Calculated properties

1. lithium copper bromide (LiCuBr2) in P-4m2, (001) in-plane biaxial strain of +0.75%: PBE+D3(BJ) strain energy Es 0.159 meV/atom, average in-plane stress (σxx + σyy)/2 (tensile > 0) 0.186 GPa
2. NaHF2 (sodium hydrogen fluoride) in R-3m, uniaxial strain ε = -1.2% along [0001]: GGA-PBEsol strain energy Es 0.381 meV/atom, tension-positive uniaxial stress -0.798 GPa
3. CaCl2 (calcium dichloride) in R-3m: r²SCAN+D3(BJ)-ATM volume per atom 27.5 Å^3/atom [measured: CaCl2 (Pnnm): volume = 28.09 Å³/atom (diffraction)]
4. Mn2NiPdSb2 in R3m: GGA-PBEsol volume per atom 17.8 Å^3/atom
5. ZrSSe in P-3m1: PBE+D3(BJ) (remark: without LO-TO splitting) ω_max(Γ) 326 cm⁻¹
6. In5Ga3Se6S2 in P3m1, +1.6% uniaxial strain along [0001]: PBE+D3(BJ) orientationally averaged effective hole mass (harmonic average) 0.255 m_0, strain energy Es 0.602 meV/atom, tension-positive uniaxial stress 0.498 GPa
7. Rb2Li2AsBr in R3m: GGA-PBE (remark: doubtful) orientationally averaged effective hole mass (harmonic average) 1.589 m_0
8. In3AlGa2P3As3 in P31m: PET-OMAD-S (machine-learned potential) volume per atom 24.1 Å^3/atom
9. Hg5ZnS5Se in P2: PET-OMAD-S (machine-learned potential) (remark: without LO-TO splitting) ω_max(Γ) 284 cm⁻¹
10. TaHfWC3 in I4mm: GGA-PBE volume per atom 11.3 Å^3/atom
11. Si7Ge in P-43m, +2.4% biaxial strain in the (001) plane: GFN1-xTB (tight binding) volume per atom 22.8 Å^3/atom
12. La2ScAlO6 in I4/m, +3% biaxial strain in the (001) plane, other dimensions held: GGA-PBEsol electron effective mass 0.75 m_0